Computed values

| Compound | Space group | System | expt. | Functional | Remark | Maximum zone-center phonon frequency (no LO-TO splitting) [cm⁻¹] |
|---|---|---|---|---|---|---|
| CaF2-type CoSi2 | - | at 12 GPa | - | PET-OMat-S (machine-learned potential) | without LO-TO splitting | 367 |
| Tl2SbBi | P4/mmm | at 6 GPa | - | r2SCAN+D3(BJ) | without LO-TO splitting | 92 |
| tetragonal GaPt6As | P4/mmm | - | - | PET-OMAD-S (machine-learned potential) | without LO-TO splitting | 182 |
| rhombohedral InAgAu4La2 | R-3m | - | - | MACE-MPA-0 (machine-learned potential) | doubtful: it relaxed to a cell whose proportions differ from the given one's by over 8%; without LO-TO splitting | 102 |
| Pb2InVO6 | P4/mmm | - | - | PET-OMAD-S (machine-learned potential) | without LO-TO splitting | 792 |
| tetragonal Ti2PbSrO6 | P4/mmm | +2.25% biaxial strain in the (001) plane, other dimensions held | - | PET-MAD-S 1.6 (machine-learned potential) | without LO-TO splitting | 696 |
| CuSe | F-43m | on the lattice of CuS | unstrained CuSe (hexagonal CuSe, P63/mmc): highest zone-centre phonon = 262 cm⁻¹ (powder, micro-Raman spectroscopy) | PBEsol | without LO-TO splitting | 289 |
| rosiaite (PbSb2O6) | - | - | - | PBEsol | without LO-TO splitting | 640 |
| half-Heusler CoTiAs | - | +3% shear strain between [001] and [110] | - | PBEsol | without LO-TO splitting | 301 |
| SnCsI2Br perovskite | P4/mmm | +1.5% uniaxial strain along [100] | - | PET-MAD-S 1.6 (machine-learned potential) | without LO-TO splitting | 54 |
| 1T-SnSe2 | P-3m1 | +1.5% uniaxial strain along [11-20] | - | PBE+D3 | without LO-TO splitting | 235 |
| tetragonal ordered Ba0.5Ca0.5SnO3 | P4/mmm | - | - | CHGNet 0.3.0 (machine-learned potential) | without LO-TO splitting | 721 |